DFT results

Q: What does r²SCAN give for PdCdAs (I4/mmm)?
A: The computed bandgap is 0.00 eV.

Task: estimate the Boltzmann equation in r2SCAN+U result for PbCu$_2$WO$_6$ (Cmcm) (remark: without scattering by spins).
Answer: lattice thermal conductivity anisotropy κ$_{max}$/κ$_{min}$ at 300 K (r2SCAN+U, BTE) 3.24, κ$_{lat}$ along the lowest-conductivity axis (T = 300 K, BTE, r²SCAN+U) 1.39 W/(m K) and orientation-averaged phonon thermal conductivity at T = 300 K from r²SCAN+U Boltzmann transport calculations 2.79 W/(m K)

Task: estimate the r2SCAN+D4 result for PtSe$_2$ (R-3m).
Answer: K$_0$ 41 GPa

Q: What does r2SCAN, quasi-harmonic to first order give for K6Mg3As4S12 (I-43d)?
A: The direction-averaged linear expansion coefficient α$_L$(300 K) computed with the r2SCAN functional is 11.3 ×10⁻⁶ K⁻¹, the mean linear CTE (300–1000 K, r2SCAN) is 12.2 ×10⁻⁶ K⁻¹, the r2SCAN-calculated mean Grüneisen constant at 300 K is 0.41 and the r2SCAN thermal pressure coefficient at 300 K is 0.54 MPa/K.

Q: What does Boltzmann equation in PET-MAD, on a structure that the potential relaxed and DFT didn't, with Rh's mass set to 192.2 give for RhIrP2Te2 (P21) (temperature: 300, mass of: Rh, mass: 192.2)?
A: The off-diagonal share of the phonon thermal conductivity at 300 K (BTE, machine-learned force field, mass of one atomic species changed) is 0.13 %, the four-phonon scattering fraction for heat-carrying phonons at 300 K (BTE, MLIP, one element's mass changed) is 5.0 %, the phonon mean free path at 50% cumulative lattice thermal conductivity at 300 K (BTE, machine-learning potential, one element's mass changed) is 119.2 nm, the a-axis phonon thermal conductivity κ$_{ph}$ at T = 300 K (Boltzmann transport, machine-learned force field, one element's mass artificially changed) is 25.35 W/(m K), the lattice thermal conductivity along the b axis at 300 K from the Boltzmann transport equation using a machine-learning potential with the atomic mass of one element changed is 30.71 W/(m K) and the c-axis lattice thermal conductivity κ$_l$ at T = 300 K from Boltzmann transport with a machine-learning force field (MLFF) and a modified mass for one atomic species is 28.77 W/(m K).

Task: estimate the HSE result for columbite MgNb$_2$O$_6$.
Answer: computed bandgap 5.30 eV
When it is measured, the optical gap is 4.2 eV (single crystal, 15 K, optical absorption edge).

Q: What does DD-r2SCANH with spin-orbit coupling give for columbite-type SnO$_2$?
A: The computed bandgap is 4.20 eV.
When SnO2 (Pbcn) is measured, the band gap is 3.74 eV (film, optical transmission).

Task: estimate the r2SCAN0 result for Y$_2$Zr$_2$O$_7$ pyrochlore.
Answer: static k value 33.5